Calculated properties

Formula  Symmetry  Case  Theory  Remark  Result  observed
B2NP (11-20)  P3m1, no. 156  film thickness 5.8 Å  DFT (PBEsol)  -  ionization potential 5.3 eV  -
Ta2NbN3  P-6, no. 174  W(Nb) center, 1/6 substitution  DFT (PBE)  -  average DOS within approximately ±0.4 eV of the Fermi level 0.167 states/eV per atom  -
SnTiS4  P-3m1, no. 164  substitutional vanadium impurity at the titanium site, 1/4 substitution  DFT-LDA  -  max. atomic spin moment ms 0.884 Bohr magnetons  -
LiBiO3  R-3c  (11-20) surface, 5.5 Å film  DFT (PBE)  -  electron affinity 6.5 eV  -
Ba2LaAg3O7  Pmmm, no. 47  -  DFT (PBE)  -  average DOS within approximately ±0.4 eV of the Fermi level 0.227 states/eV per atom  -
Rh2Cu3Al5  Cm  (010) surface, 6.1 Å film  DFT (PBE)  -  average nearest-neighbor distance 2.483 angstrom; extent of the slab's atomic coordinates along the surface normal 4.306 angstrom; minimum nearest-neighbour distance 2.419 angstrom  -
FePd (10-10)  P63/mmc, no. 194  film thickness 4.6 Å  DFT (PBEsol)  -  average DOS within approximately ±0.2 eV of the Fermi level 0.656 states/eV per atom; spin polarisation of the electronic states near the Fermi level -51.19 %; max. atomic spin moment ms 2.979 Bohr magnetons  -
Pb2SSe (11-20)  R-3m, no. 166  film thickness 8.6 Å  r2SCAN meta-GGA  -  average nearest-neighbor distance 2.770 angstrom; extent of the slab's atomic coordinates along the surface normal 6.515 angstrom; minimum nearest-neighbour distance 2.733 angstrom  -
Zr3GeO8  Cmmm, no. 65  N(O) center (site 2 of 3), 1/16 substitution  DFT (PBEsol)  -  total spin magnetic moment of the cell 1 Bohr magnetons; max. atomic spin moment ms 0.570 Bohr magnetons  -
cuprite Cu2O  -  -  PBE0+D3(BJ)  -  calculated energy band gap 2.9 eV  band gap 2.17 eV (cuprite)
CdSe (001)  Fm-3m, no. 225  film thickness 11.5 Å  DFT-LDA  doubtful  average DOS within approximately ±0.2 eV of the Fermi level 0.225 states/eV per atom  -
paraguanajuatite (Bi2Se3)  -  freestanding sheet, N = 2 layers  rev-vdW-DF2  -  average electron effective mass 0.10 m₀  -
GaAl3O6  R3  Si substituting for Al (site 3 of 3), 16.7% Si  HSE06 hybrid DFT  -  calculated widest band gap in the vicinity of the Fermi level 4.431 eV; calculated energy gap between occupied and unoccupied states 0.179 eV  GaAl3O6 (alloy, R-3c): band gap 7.88 eV (film, XPS energy-loss onset)
MoWO6  P4mm, no. 99  substitutional vanadium impurity at the molybdenum site, 1/4 substitution  PBE+U  doubtful  total spin magnetic moment of the cell 0.005 Bohr magnetons; max. atomic spin moment ms 0.000 Bohr magnetons  -
GaAl2Sb3  P3m1, no. 156  P(Sb) center (next to 1 Al and 3 Ga), 1/12 substitution  r2SCAN meta-GGA  -  substitutional energy -0.2 eV  -
In2Ga6As5N3  Pm  -  r2SCAN meta-GGA  -  volume 19 Å3/atom  -
MnP-type PtGe  Pnma  -  DFT (PBEsol)  -  a-axis length 5.755 angstrom; unit-cell parameter b 3.696 angstrom; c 6.087 angstrom  a = 5.75, b = 3.72, c = 6.11 Å (powder, X-ray diffraction, on the paper's own axes)
CrCo2Si (110)  Fm-3m, no. 225  film thickness 5.9 Å  MACE-MPA-0 (machine-learned potential)  -  surface formation energy 2.0 J/m2  -
Sc2AlN3  C2/m  (100) surface, 4.6 Å film  DFT (PBE)  doubtful: it includes the strain energy of another functional's geometry  surface formation energy 3.0 J/m2  -
SnSi5  Imm2  (010) surface, 17.8 Å film, hydrogen-capped  r2SCAN+rVV10  -  ionization potential 4.4 eV  -
InScNBi  P3m1  (11-20) surface, 3.6 Å film  DFT (PBE)  doubtful: the cells may differ in a second way, such as a distortion that only some of them made, so their differences needn't come from the stated change  average nearest-neighbor distance 2.383 angstrom; extent of the slab's atomic coordinates along the surface normal 2.499 angstrom; minimum nearest-neighbour distance 1.984 angstrom  -
AlTaO4 (110)  I41md, no. 109  film thickness 9.2 Å  DFT (PBE)  -  ionization potential 7.9 eV  -
Al5GaN4P2  P31m, no. 157  -  DFT (PBEsol)  -  E_form -0.8 eV atom⁻¹  -
TaNbTeSe7  P1, no. 1  -  SevenNet-0 (machine-learned potential)  -  frequency of the highest optical mode at Γ in the computed cell 204.7 cm^-1; energy of mixing ΔE_mix (reference states: TaNbTe8 and TaNbSe8, both in space group P422) -15.32 meV per atom  -
GeSi5N8  Pm, no. 6  neutral O(i) center, 28-site supercell, all Δμ = 0 relative to the elemental phases  DFT (PBE)  -  ΔEf 1.5 eV  -
SiGe (11-20)  R-3m, no. 166  4.0 Å thick hydrogen-passivated film  DFT (PBE)  -  surface formation energy with respect to the bulk and H2 molecules 0.220 J/m2  -
wurtzite ZnS  P63mc  (11-20) surface, 5.8 Å film  PBE+D3(BJ)  -  ionization potential 6.3 eV  ZnS (phase not stated): ionisation energy 7.5 eV (photothreshold)
antifluorite Li2Te  Fm-3m  (111) surface, 14.9 Å film  DFT-LDA  -  ionization potential 4.8 eV  -
Sc2InAlN4  R-3m, no. 166  neutral N(i) center, supercell size: 32 atoms  DFT (PBEsol)  doubtful  total spin magnetic moment of the cell 0.123 Bohr magnetons; max. atomic spin moment ms 0.033 Bohr magnetons  -
fcc Ru (111)  -  film thickness 10.9 Å  DFT (PBE)  doubtful: it includes the strain energy of another functional's geometry  surface formation energy 2.4 J/m2  -
SnSi4Ge5  I-4, no. 82  Al(Si) center, 1/12 substitution  DFT-LDA  -  a-axis length 8.906 angstrom; c 5.603 angstrom; average bond length at the dopant site (4 nearest neighbors) 2.444 angstrom; volumetric strain based on volume per atom 0.738 %  -
ZrAl3  C2/m  neutral Al vacancy (site 2 of 3), 32-atom cell  DFT (PBE)  -  average DOS within approximately ±0.4 eV of the Fermi level 0.324 states/eV per atom  -